Crystal, Symmetry, Case, Functional, Remark, Result, experimental value
Y2Sc2InN5, I4/mmm, "(110) surface, 9.5 Å film", DFT (LDA), doubtful: it includes the strain energy of another functional's geometry, surface energy 1.2 J/m2, -
V₂TaNbO₈, No. 6, -, DFT (r2SCAN), doubtful: it includes the strain energy of another functional's geometry, energy of formation -2.9 eV/atom, -
AgSbTe2, R-3m, -, DFT (PBE), -, density of states within about 0.2 eV of the Fermi level 0.263 states/eV per atom; mean Fermi velocity 7.045 10⁵ m/s, -
YAuZn4, P6/mmm, -, PET-OMAD-S (machine-learned potential), -, volume 17 Å³/atom, -
Ga₂Ta₃, No. 127, "Si(Ga) defect, 12.5% Si-doped", DFT (PBE), -, lattice constant a 6.876 Å; lattice constant c 3.519 Å; mean distance from the doped site to its 9 nearest neighbours 2.640 Å; change in volume per atom -0.706 %, -
Ge₄P₂BrCl, -, "Te(Cl) defect in a sheet, 1 in every 4 substituted", DFT (PBEsol), -, substitution energy 1.7 eV, -
HfCoNiSi2, I-4m2, -, DFT (r2SCAN), -, volume 13 Å³/atom, -
C40 tantalum disilicide (0001) surface, -, 10.9 Å thick film, DFT (PBEsol), -, work function 4.3 eV, TaSi2 (P6222): work function 4.71 eV (298 K)
GaCsS₂-mC16, No. 15, -, DFT (r2SCAN), -, lattice constant a 7.492 Å; lattice constant b 12.33 Å; lattice constant c 5.923 Å, "a = 7.388, b = 12.128, c = 5.899 Å (monoclinic KFeS2 type, chains, single crystal, 293 K, single-crystal XRD, on the paper's own axes)"
ordered GaSe₀.₅S₀.₅, No. 160, "two-dimensional crystal, 1 monolayer", DFT (LDA), doubtful, ionization energy 6.4 eV, -
ilmenite-type NiMnO₃ (0001) surface, No. 148, 4.6 Å thick film, DFT (PBEsol), not the ground state; doubtful, theoretical band gap 0.0 eV, "NiMnO3 (rhombohedral, R-3): band gap 2.2 eV (nanostructure, UV-visible absorption)"
trigonal kalsilite (AlKSiO₄), -, "In(Si) defect, 1 in every 6 substituted", PBEsol+D3(BJ), -, net spin moment of the cell 1 μB; largest spin moment on one atom 0.157 μB, -
M'-type lutetium tantalate, -, -, MACE-MPA-0 (machine-learned potential), doubtful: it relaxed to a cell whose proportions differ from the given one's by over 8%, volume 13 Å³/atom, volume 11.92 Å³/atom (diffraction)
InGa3Se4, Cm, "sheet, 1 layer", HSE06@PBE, -, theoretical smallest direct gap 2.705 eV, -
GeSi3, Pmn21, "neutral Ge vacancy, under +1.5% of biaxial strain in the (001) plane, 32-atom cell, Si-rich", LAK, doubtful: it includes the strain energy of another functional's geometry, defect formation energy 4.6 eV, -
Al₂NP (112̄0) surface, No. 166, 4.7 Å thick film, DFT (LDA), -, density of states within about 0.2 eV of the Fermi level 0.317 states/eV per atom, -
TiGaAl, I-4m2, "Zn substituting for Al (next to 8 Al and 4 Ti), 1 in 8", DFT (LDA), doubtful: it includes the strain energy of another functional's geometry, substitution energy 0.2 eV, -
Ag₂ReCl₆, No. 148, "two-dimensional crystal, number of layers: 2", rev-vdW-DF2, -, net moment 0.3 μB/atom, -
SmSI-type hafnium nitride chloride, -, "Fᵢ⁰ defect, 24 atoms per supercell", PBE+D3(BJ), -, theoretical widest gap near the Fermi level 2.050 eV; theoretical gap between filled and empty levels 0.000 eV, "undoped HfNCl (β, R-3m): band gap 3.5 eV (indirect, approximate)"
AgRbCsSbCl₆, No. 216, "Ge(Sb) defect, 1 in every 4 substituted", DFT (PBEsol), doubtful, theoretical widest gap near the Fermi level 0.929 eV, -
ordered W₀.₅Mo₀.₅Se₂, No. 187, "V(Mo)⁰ defect, (0001) biaxial strain ε = -1.2%, 24-atom cell, relative to the pure elements", PET-OMat-S+D3(BJ) (machine-learned potential), -, defect formation energy 4.8 eV, -
rock-salt potassium fluoride, -, -, DFT (PBEsol), -, energy of formation -2.7 eV/atom, "formation enthalpy -567.3 kJ/mol, or -2.94 eV/atom (298 K)"
Al₂GaInSc₂N₆, No. 5, -, PET-OMAD-S (machine-learned potential), -, bulk modulus 213 GPa, -
ZnMgSc₄S₈, No. 216, -, DFT (PBEsol), doubtful, static permittivity 17, -
ordered Mg₀.₅Cd₀.₅Se, No. 122, "V(Mg)⁰ defect, supercell size: 32 atoms, reference: pure elements", DFT (PBE), doubtful: it includes the strain energy of another functional's geometry, defect formation energy 4.7 eV, -
NbTaSc₂O₈, No. 3, "V(Sc)⁰ defect (site 2 of 2), 24 atoms per supercell", DFT (PBE), -, mean outward shift of the defect site's first shell of neighbours 0.146 Å; largest shift of a host atom 0.279 Å, -
CrRe₂ (0001) surface, No. 164, 19.7 Å thick film, PW91, doubtful, theoretical band gap 0.0 eV, -
ζ′-SnAu₅, -, -, DFT (PBEsol), -, density of states within about 0.4 eV of the Fermi level 0.288 states/eV per atom, -
GaIn₂Sb₂As, No. 44, -, DFT (PBE), doubtful: it includes the strain energy of another functional's geometry, energy of formation -0.1 eV/atom, -
ordered In₀.₅Al₀.₅N (0 1 0) surface, No. 8, 5.0 Å thick film, DFT (PBEsol), -, surface energy 1.8 J/m2, -
Heusler TiFe2Sn, Fm-3m, "(110) surface, 4.2 Å film", DFT (LDA), doubtful: it includes the strain energy of another functional's geometry, surface energy 2.2 J/m2, -
eta2-CuAl (1 0 0) surface, -, 18.9 Å thick film, DFT (PBE), -, mean distance to the nearest neighbour 2.473 Å; distance between the film's outermost nuclei 17.35 Å; shortest distance between two atoms 2.410 Å, -